Simulation summary

Mn2NCl [P3m1], no spin by PBEsol → mean atomic volume 11.6 Å3/atom
monoclinic Hf1 Nb1 Si8 Ti2 [Pm] by PET-OMAD-S (machine-learned potential) (remark: without LO-TO splitting) → highest optical phonon frequency at Γ 447 cm^-1
SrMnB3O7 [Cmme] by PBE+U → ΔHf -2.85 eV/atom
rhombohedral C1 Pt1 Si1 Sn1 [R3m], under 8 GPa by rev-vdW-DF2 (remark: without LO-TO splitting) → highest optical phonon frequency at Γ 798 cm^-1
ZrSnO4 [C2] by SevenNet-0 (machine-learned potential) → mean atomic volume 26.6 Å3/atom
tetragonal Ba4 K1 O1 Sb3 [I4/mcm], [001] axis strained uniaxially by +1% by PBE → lattice parameter a 8.932 Å, unit-cell edge length c 17.00 Å, density ρ 4.747 g/cm3, average nearest-neighbor distance ⟨dNN⟩ 2.895 Å, shortest O–X distance (X in the first shell) 2.576 Å, longest center-to-vertex distance in the O coordination polyhedron 2.576 Å; vs measured: unstrained Ba4 K1 O1 Sb3 (I4/mcm): a = 8.824, c = 16.594 Å
orthorhombic As2 In7 P5 [Imm2], Imm2-type order, 43% pairs of dissimilar atoms by PBE (remark: doubtful: it includes the strain energy of another functional's geometry) → relative energy taking the Imm2 atomic ordering with 29% unlike-species pairs as zero 0.219 meV/atom
hexagonal dimanganese phosphide [P-62m], nonmagnetic calculation by RPBE → density of states within about 0.2 eV of the Fermi energy 1.166 states/eV per atom, ΔE vs. FM start 211.6 meV per Mn atom